Computed values

Crystal & Space group & System & Theory & Remark & Theoretical band gap Eg [eV] & measured \\
\hline
V4ON3 & Pm-3m & - & PBEsol+U & - & 0.00 & - \\
Ta₂V(110) surface & I4/mmm & t_film = 11.2 Å & vdW-DF-cx & - & 0.00 & - \\
Cd₄TeSe₂S & P4̄2m & - & PBEsol & - & 0.45 & - \\
wurtzite GaSb(112̄0) surface & - & t_film = 6.6 Å & revPBE & - & 0.60 & GaSb (P63mc): band gap 0.84 eV (nanostructure, monochromated valence EELS onset) \\
cubic ZrOS(001) surface & - & t_film = 8.6 Å & LDA & - & 1.91 & - \\
α-GaF₃ & - & - & MS2 & - & 4.89 & band gap 9.6 eV (rhombohedral) \\
CaCl₂ & - & (001)-oriented slab, approximately 10 Å thick & r2SCAN & - & 5.76 & - \\
Hg₇Se₂Te₅ & Cm & - & HSE03 & doubtful: the step to a band edge, which was taken from another method's bands, may not hold here & 0.00 & - \\
Na2Te & Fm-3m & (111) surface, 16.4 Å film & PBE0@PBE & - & 3.71 & - \\
orthorhombic PtSi(010) surface & Pnma & t_film = 7.3 Å & r2SCAN+rVV10 & - & 0.00 & bulk PtSi (B31, Pnma): band gap 0 eV (a metal, no gap) \\
Sn₂Si₃CGe₄ & Cm & - & optB88-vdW & - & 0.00 & - \\
Hf4Ni4AlSn & P4/m & - & PBE & - & 0.00 & - \\
Si₂C₃ & - & (001)-oriented slab, approximately 8 Å thick, with Sn on the outermost Si sites & PBEsol & - & 0.00 & - \\
Mo & - & (110) film, about 9 Å thick & WC & - & 0.00 & - \\
TiTaC(110) surface & Imma & t_film = 4.3 Å & r2SCAN & - & 0.00 & - \\
PbF4 & I4/mmm & sheet, 2 layers & HSE06@PBE & - & 4.24 & - \\
SiGe₅N₈ & R3̄m & - & PBEsol & - & 2.13 & - \\
Ta2NbN3 & P-62m & - & PBE & - & 0.00 & - \\
cubic InN(110) surface & - & t_film = 10.6 Å & r2SCAN & - & 0.56 & bulk InN (zincblende, F-43m): band gap 0.61 eV (direct) \\
In₄AlGa₃S₄Se₄ & Pm & - & HSE06+D3(BJ) & - & 1.62 & - \\
rhombohedral CrBr₃ & - & 2D form, layer count 1 & LDA & - & 1.31 & bulk CrBr3 (R-3): optical gap 1.68 eV (4.2 K, optical absorption) \\
α-Ge₃N₄ & - & - & B3LYP & - & 4.45 & - \\
rhombohedral LaGaO₃ & - & - & HSE06 & - & 5.54 & LaGaO3 (Pnma): band gap 4.4 eV \\
In₂AlP₂As(112̄0) surface & P3m1 & t_film = 4.2 Å & HSEsol & - & 2.59 & - \\
Ga₃PAs₂(100) surface & Imm2 & t_film = 5.9 Å & GLLB-SC & - & 0.84 & - \\
Na₄Ta₂NbBiO₁₂ & I4/mmm & - & HSE06@PBE & - & 2.66 & - \\
WFe2Al & Fm-3m & - & r2SCAN & not the ground state & 0.00 & - \\
Al₂PSb & P3m1 & - & HSE06@PBE & - & 0.93 & - \\
TlBiS₂ & R3̄m & - & PBEsol & doubtful: the gap is so narrow that the bands may be crossed or inverted & 0.09 & band gap 0.4 eV \\
SrH₄O₃ & Pmc2₁ & - & HSE06@PBE & - & 6.25 & - \\
LuAuSn & - & (110)-oriented slab, approximately 7 Å thick, with Li on the outermost Au sites & PBE & - & 0.00 & - \\
HfTaZr6Si8 & Pm & - & PBE & - & 0.00 & - \\